Calculated properties

AgGeF<sub>6</sub> in P-1, triclinic
functional: DFT-LDA
remark: doubtful; without LO-TO splitting
highest optical phonon frequency at Γ: 590 1/cm

WNb<sub>6</sub> in Fmmm, orthorhombic
functional: PET-OMat-S (machine-learned potential)
remark: without LO-TO splitting
highest optical phonon frequency at Γ: 196 1/cm

Sb<sub>2</sub>Se<sub>2</sub>Te, sheet, biaxially strained in plane by +3%
functional: rev-vdW-DF2
remark: without LO-TO splitting
highest optical phonon frequency at Γ: 179 1/cm

WMoN2 in P-3m1
functional: GGA-PBE
remark: without LO-TO splitting
highest optical phonon frequency at Γ: 605 1/cm

WMoS<sub>2</sub>Se<sub>2</sub> in Pm, monoclinic, -4.5% (001) biaxial strain
functional: SevenNet-l3i5+D3(BJ) (machine-learned potential)
remark: without LO-TO splitting
highest optical phonon frequency at Γ: 413 1/cm

413 MAX phase Ti<sub>4</sub>AlN<sub>3</sub>, -1% (0001) biaxial strain
functional: PET-MAD-S 1.6 (machine-learned potential)
remark: without LO-TO splitting
highest optical phonon frequency at Γ: 605 1/cm
experiment: unstrained Ti4AlN3 (P63/mmc): highest zone-centre phonon = 592 cm⁻¹ (300 K, Raman scattering)

GaInAsN in R3m
functional: PET-MAD-S 1.6 (machine-learned potential)
remark: without LO-TO splitting
highest optical phonon frequency at Γ: 508 1/cm

TiCo<sub>6</sub>Al<sub>6</sub> in P6/mmm, hexagonal
functional: SevenNet-l3i5 (machine-learned potential)
remark: without LO-TO splitting
highest optical phonon frequency at Γ: 432 1/cm

Hg<sub>2</sub>Nb<sub>2</sub>O<sub>7</sub> in Fd-3m, cubic, +0.5% (001) biaxial strain
functional: GGA-PBEsol
remark: without LO-TO splitting
highest optical phonon frequency at Γ: 861 1/cm

PbTiO2Te in P4/mmm
functional: GGA-PBE
remark: without LO-TO splitting
highest optical phonon frequency at Γ: 337 1/cm

Hf<sub>2</sub>CN in P4/mmm, tetragonal, -2.4% (001) biaxial strain
functional: PET-MAD-S 1.6 (machine-learned potential)
remark: without LO-TO splitting
highest optical phonon frequency at Γ: 571 1/cm

cubic double perovskite barium yttrium tantalate, -1% strain applied along the [110] axis
functional: GGA-PBE
remark: without LO-TO splitting
highest optical phonon frequency at Γ: 799 1/cm